Compound & Symmetry & System & Method & Remark & Result & experimental value \\
\hline
CdIn$_2$Se$_4$ & Fd$\bar{3}$m & fixed CdIn$_2$S$_4$ cell & DFT (LDA) & - & harmonic average of the effective mass of holes over crystal directions 0.631 m0 & - \\
Cd$_2$NF & R$\bar{3}$m & - & RPBE & - & mean atomic volume 15.9 Å³/atom & - \\
ZrNbCN & P4mm & +3% uniaxial strain along [001] & DFT (LDA) & - & density of states within about 0.4 eV of the Fermi energy 0.389 states/eV per atom & - \\
RhCuAl & P3m1 & - & PET-OMat-S (machine-learned potential) & - & bulk elastic modulus 147 GPa & - \\
MnCo4Ni3 & P-4m2 & - & DFT-PBEsol & - & density of states within about 0.2 eV of the Fermi energy 0.969 states/eV per atom; spin polarisation near the Fermi level -29.96 %; maximum local spin moment 3.024 Bohr magnetons & - \\
hexagonal GaN & - & -3% biaxial strain parallel to (11$\bar{2}$0) & MACE-MPA-0+D3(BJ) (machine-learned potential) & without LO-TO splitting & highest phonon wavenumber at q = 0 (without LO–TO splitting) 712 cm⁻¹ & unstrained GaN (P63mc): highest zone-centre phonon = 692 cm⁻¹ (300 K, inelastic x-ray scattering) \\
Co$_3$TeO$_6$ & R3 & - & DFT-PBEsol & not the ground state & maximum local spin moment 2.478 Bohr magnetons & ordered moment = 2.87 μB (for Co, 1.5 K, neutron powder diffraction) \\
LiCuCl$_2$ & P3m1 & - & DFT-PBE & - & ΔE$_f$ -1.14 eV per atom & - \\
In$_2$Ga$_2$SbBi$_3$ & Pm & -1.2% biaxial strain parallel to (001) & MACE-MPA-0 (machine-learned potential) & - & mean atomic volume 29.4 Å³/atom & - \\
rock salt CdTe & - & - & DFT-PBE & doubtful & density of states within about 0.4 eV of the Fermi energy 0.368 states/eV per atom & - \\
WMoS$_4$ & P$\bar{6}$m2 & [0001] axis strained by +3.6%, remaining dimensions unchanged & PBE+D3(BJ) & - & mean distance to the closest neighbouring atom 2.406 angstrom; smallest first-neighbour distance of tungsten 2.410 angstrom; maximum first-shell bond length around tungsten 2.410 angstrom & - \\
Na2SnCl6 & Fm-3m & - & DFT-PBE & - & mean atomic volume 27.8 Å³/atom & - \\
Ge3Si3N8 & C2 & +4.5% shear strain between [010] and [001] & DFT (LDA) & - & energy relative to the unstrained structure 11.72 meV/atom; τ 8.155 GPa & - \\
W$_2$Co$_2$CuAl$_3$ & Pmmm & pressurized to 12 GPa & DFT (r2SCAN) & - & mean atomic volume 12.5 Å³/atom & - \\
1T-TiSe$_2$ & - & pressurized to 3 GPa & optB88-vdW & without LO-TO splitting & highest phonon wavenumber at q = 0 (without LO–TO splitting) 302 cm⁻¹ & - \\
VSi & Amm2 & uniaxially strained by +0.5% along [001] & DFT-PBE & - & density of states within about 0.2 eV of the Fermi energy 0.569 states/eV per atom; Fermi-surface average of v$_F$ 4.320 10⁵ m/s & - \\